DFT results

orthorhombic Ti4MoCN4 in Imm2, uniaxial ε_[010] = +2.25%, ε⊥ = 0; SevenNet-0 (machine-learned potential); E_strained − E_unstrained: 7.639 meV/atom; uniaxial stress σ (positive in tension): 10.60 GPa
Sc2CO in R3m; WC (remark: doubtful: it includes the strain energy of another functional's geometry); ΔHf: -1.60 eV per atom
orthorhombic TaRe in Cmmm, uniaxially strained by +1% along [010]; DFT-PBEsol (remark: without LO-TO splitting); highest optical phonon frequency at Γ: 207 cm^-1
cubic MnZr2Al in Fm-3m; DFT (LDA); density of states within about 0.2 eV of the Fermi energy: 0.519 states/eV per atom; Fermi-surface average of vF: 2.571 10⁵ m/s; largest local spin magnetic moment μ_spin: 0.000 μ_B
trigonal Ge7Sn in P3m1; DFT-PBE; calculated bandgap energy: 0.00 eV [measured: Ge7Sn (alloy, Fd-3m): band gap 0.49 eV (film, 4 K, photoluminescence peak)]
rhombohedral ZrNbC2 in R-3m; optB88-vdW; density of states at the Fermi energy: 0.336 states/eV per atom; Fermi-surface average of vF: 6.626 10⁵ m/s
rhombohedral Zn3InAlO6 in R3m, ε_biax = -0.5% in the (0001) plane; DFT-r2SCAN; cell volume per atom: 11.4 Å³/atom
TaSF2 in P4/mmm, +1% biaxial strain in the (001) plane; PET-MAD-S 1.6 (machine-learned potential); cell volume per atom: 19.7 Å³/atom
rock-salt ScN in Fm-3m; DFT-PBE (remark: without LO-TO splitting); highest optical phonon frequency at Γ: 280 cm^-1 [measured: ScN (Fm-3m): highest zone-centre phonon 340.7 cm⁻¹ (film, spectroscopic ellipsometry)]
cubic CoAl3 in Pm-3m; AM05 (remark: without LO-TO splitting); highest optical phonon frequency at Γ: 414 cm^-1
rh-indium sesquioxide, ε_biax = +2% in the (0001) plane; PET-OMAD-S (machine-learned potential); E_strained − E_unstrained: 8.944 meV/atom; mean in-plane stress σ∥ (positive = tensile): 5.630 GPa
rhombohedral ZrTa6C7 in R-3m, uniaxially strained by -1% along [0001]; PET-OMAD-S (machine-learned potential); cell volume per atom: 11.1 Å³/atom
VPtSe2Te2 in P2/m; DFT (LDA); calculated bandgap energy: 0.00 eV
rhombohedral HgZnSSe in R3m, ε_biax = +3% in the (0001) plane, all other strains zero; DFT (LDA) (remark: without LO-TO splitting); highest optical phonon frequency at Γ: 260 cm^-1
rock salt thallous chloride in Fm-3m; DFT-PBE; direction-averaged optical dielectric constant: 4.052; mean long-wavelength refractive index: 2.013; Δn (ne − no): 0.000 [measured: TlCl (Pm-3m): electronic permittivity 5 (square of refractive index, labelled sodium D line), refractive index 2.193 (single crystal)]
BiSb in P2/m, +4.5% shear strain between [001] and [010]; DFT-HSE06; calculated bandgap energy: 0.00 eV